Computed values

Calculations on Hg3BeTe4 in P-43m with r²SCAN+rVV10 yield a density ρ of 7.46 g/cm³, a formation energy with respect to competing phases of 28 meV/atom and a cohesive energy E_c of 2.22 eV atom⁻¹.

Calculations on tetragonal scheelite BiVO4 (element: O, temperature: 1200, vacancies: 2) with PET-MAD corrected by r²SCAN, by classical dynamics (remark: an upper limit) yield a log₁₀ D*(O) (value or upper bound, 1200 K, 2% O vacancies, MD with a DFT-corrected MLIP) of -7.38 cm²/s and a log₁₀ σ_O (ionic, 1200 K, 2% of O sites vacant, value or upper limit) of -1.72 log₁₀ of S/cm.

Calculations on Al7TiMo8O24 in Pm with r²SCAN+U (remark: the magnetic order is undecided) yield a max. atomic moment of 1.73 μB, a magnetization of 0.02 T and a ferromagnetic stabilization energy relative to the lowest competing magnetic order of -65 meV per magnetic atom.

Calculations on CsGe2Ta8Te8 in C222 (NSP calculation) with r²SCAN+rVV10 yield a density ρ of 8.68 g/cm³, a cohesive energy E_c of 5.54 eV atom⁻¹ and a density of states at the Fermi level of 0.144 per eV per atom.

Calculations on the (0001) surface of Zn(OH)F in P-3m1 with HSE06, as a correction to r²SCAN+rVV10 yield an ionization energy (HSE06) of 9.73 eV and an E_vac − E_CBM (HSE06, most stable face) of 4.53 eV.

Calculations on Na2(BH4)Cl in P4/nbm with G₀W₀@r²SCAN yield a calculated QP gap at the G0W0 level of 9.41 eV.

With GGA-PBEsol, we obtain for ZrAs in R3m a mean atomic volume of 19.9 Å^3/atom. In experiments on ZrAs (P63/mmc), the volume is 20.16 Å³/atom (diffraction).

Calculations on Sr2Ca3V3O13 in P-6 with HSE yield a calculated bandgap of 3.78 eV.

Calculations on Mg2Ru4Al3 in I4/mmm with r²SCAN yield a density ρ of 6.75 g/cm³, a formation energy with respect to competing phases of 70 meV/atom, a cohesive energy E_c of 4.82 eV atom⁻¹ and a density of states at the Fermi level of 0.65 per eV per atom.

Calculations on ordered Hg0.5Cd0.5O in C2/m with HSE06+D3 yield a mean atomic volume of 15.1 Å^3/atom. When Hg0.5Cd0.5O (C2/m) is measured, the volume is 15.04 Å³/atom (diffraction).

With HSE06 with spin-orbit coupling where it matters, at 300 K, we obtain for Sn(SO4)2 in Pa-3 (carriers: electrons) a conduction-band DOS effective mass from HSE06 of 0.37 mₑ.

With HSE, we obtain for ZnGaON in R3m a calculated bandgap of 2.52 eV.

With r²SCAN, we obtain for ordered Ba0.5Sr0.5Zr0.5Ti0.5N2 in P4mm a mean atomic volume of 16.4 Å^3/atom.

With r²SCAN, we obtain for Bi6Sc5IrTe6O36 in P321 a net magnetization of 0.00 Bohr magnetons per atom.

Calculations on La8Ti7IrNb7MoO48 in P1 with r²SCANh yield a calculated bandgap of 1.67 eV.

Calculations on Sr4VO6 in R-3c with r²SCAN yield a mean atomic volume of 14.6 Å^3/atom.